Al2In2SbAs3 (P-4m2, #115), -0.75% uniaxial strain along [001]
functional: r²SCAN
E_strained − E_unstrained: 0.271 meV/atom
axial stress under uniaxial loading (tensile positive): -0.424 GPa

Zn2Mg2Na4SbAs3 (Fmm2, #42)
functional: PET-OMAD-S (machine-learned potential)
remark: doubtful: the cell and its end members may not have kept one structure
E_mix (ref. Na2MgZnAs2 and Na2MgZnSb2, both P-4m2): 7.851 meV/atom

Mg3ZnO4 (Pm-3m), +2% biaxial strain in the (001) plane, other dimensions held
functional: N12-SX
theoretical energy gap: 3.88 eV

Ag, -2% uniaxial strain along [110]
functional: GGA-PBEsol
electron-phonon resistivity at 300 K: 1.6 μΩ-cm
experiment: unstrained Ag (Fm-3m): resistivity = 1.63 μΩ cm (bulk)

CuZn2GaTe4 (I-42m), +0.8% biaxial strain in the (100) plane
functional: Hartree-Fock
E_strained − E_unstrained: 0.756 meV/atom
average in-plane stress (tensile positive): 0.486 GPa

Zn2Cd3S3Te2 (R3m)
functional: GGA-PBEsol
volume: 25.9 A^3/atom

AuWHf2 (P4/mmm, #123)
functional: DFT-LDA
elastic constant C13: 148.0 GPa
elastic constant C33: 221.9 GPa
elastic constant C44: 73.34 GPa
isotropic Poisson ratio (VRH): 0.353
longitudinal acoustic velocity (polycrystalline average): 3.936 km s⁻¹
polycrystalline transverse sound velocity: 1.877 km s⁻¹

YSc2GaN4 (R3m)
functional: GGA-PBEsol
CBM effective mass: 0.31 m_e

La2Mg3Ca (P4/mmm, #123)
functional: GGA-PBEsol
formation energy from the elements: -0.09 eV/atom

RuZrLiSb (F-43m, #216)
functional: HSE
theoretical energy gap: 1.93 eV

CrGeSTe (R-3m, #166)
functional: BLYP
DOS near E_F (about ±0.2 eV): 0.320 states/eV per atom
spin polarization around the Fermi energy: 99.37 %
maximum local spin moment: 3.688 μB

Ti2CSn (R-3m)
functional: vdW-DF2
DOS near E_F (about ±0.2 eV): 0.700 states/eV per atom
average electron speed at the Fermi level: 3.346 10⁵ m/s

HfSrSb (I4/mmm, #139)
functional: GGA-PBEsol
lowest zone-centre optic mode frequency (negative when imaginary): 78.92 cm-1

Sr4Cd4SiGe3 (I4mm), on the lattice of Ca4Cd4SiGe3
functional: r²SCAN
⟨d_NN⟩: 2.897 Å
average nearest-neighbor distance at the 9-coordinate Sr site: 3.238 Å

PtV3GeSi3 (P4mm, #99)
functional: r²SCAN
formation energy from the elements: -0.14 eV/atom

Cd2ZnC3N6 (C2/m, #12), at 16 GPa
functional: PET-MAD-S 1.6 (machine-learned potential)
lowest zone-centre optic mode frequency (negative when imaginary): 66.42 cm-1

BaAsO3 (Fm-3m, #225)
functional: SevenNet-l3i5 (machine-learned potential)
Voigt–Reuss–Hill shear modulus: 53.81 GPa
Hill Young's modulus E_H: 140.3 GPa
isotropic Poisson ratio (VRH): 0.303
longitudinal acoustic velocity (polycrystalline average): 5.499 km s⁻¹
polycrystalline transverse sound velocity: 2.922 km s⁻¹
elastic Debye temperature θ_D: 406.1 K

AgSr2LiO4 (P4/mmm, #123), -3% uniaxial strain along [001]
functional: HSEsol
theoretical direct band gap: 2.431 eV
E_strained − E_unstrained: 6.658 meV/atom
axial stress under uniaxial loading (tensile positive): -5.380 GPa

Ge2Si (P3m1, #156), -2.25% biaxial strain in the (0001) plane
functional: GW (G₀W₀@HSE06)
theoretical direct band gap: 2.047 eV

NbK3SeTe3 (R3m, #160)
functional: r²SCAN
remark: without LO-TO splitting
ω_max(Γ): 315 cm-1

Ga2GeSe (I-42d, #122)
functional: TASK
CBM effective mass: 0.08 m_e

AgCl (P6_3mc, #186)
functional: HSE
remark: without LO-TO splitting
ω_max(Γ): 193 cm-1
experiment: AgCl (Fm-3m): highest zone-centre phonon = 119 cm⁻¹ (25 K, far-infrared reflection)

CrYF6 (R-3, #148), on the lattice of BiCrF6
functional: r²SCAN
remark: without LO-TO splitting
ω_max(Γ): 611 cm-1

Zr2SiGeO8 (I-4m2, #119)
functional: GGA-PBEsol
theoretical energy gap: 4.69 eV

CdMgRb2F6 (Fm-3m, #225)
functional: r²SCAN
remark: doubtful
reciprocal of the direction-averaged inverse hole effective mass: 7.180 m_e

SnSe2O6 (P21/c)
functional: r²SCAN
lowest zone-centre optic mode frequency (negative when imaginary): 28.75 cm-1

ZnCoRe2 (P4mm, #99)
functional: GGA-PBEsol
DOS near E_F (about ±0.2 eV): 0.763 states/eV per atom
average electron speed at the Fermi level: 2.884 10⁵ m/s
spin polarization around the Fermi energy: -4.78 %
Voigt–Reuss–Hill shear modulus: 88.17 GPa
Hill Young's modulus E_H: 236.4 GPa
elastic constant C11: 309.5 GPa

SnPbAg2Cl6 (R3, #146)
functional: DFT-LDA
elastic constant C44: 5.72 GPa
maximum zone-centre vibrational frequency of the computational cell: 228.8 cm-1
isotropic Poisson ratio (VRH): 0.428
longitudinal acoustic velocity (polycrystalline average): 2.660 km s⁻¹
polycrystalline transverse sound velocity: 0.946 km s⁻¹
elastic Debye temperature θ_D: 109.4 K

PbIn2 (C2/m, #12)
functional: GGA-PBEsol
remark: without LO-TO splitting
ω_max(Γ): 99 cm-1

SnZnCa (P6_3/mmc, #194), on the lattice of BaZnSn
functional: r²SCAN
remark: doubtful
ρ_ph(300 K) in the ab plane: 306.8 μΩ-cm
phonon-limited resistivity along the c axis at 300 K: 657.3 μΩ-cm
e-ph coupling constant: 0.941
conduction-electron mean free path at 300 K: 3.246 nm

AuBO2 (C2/c)
functional: DFT-LDA
remark: doubtful: it relaxed to a cell whose proportions differ from the given one's by over 8%; without LO-TO splitting
ω_max(Γ): 1250 cm-1

TiSrF6 (R-3m, #166)
functional: GGA-PBEsol
B_0: 64 GPa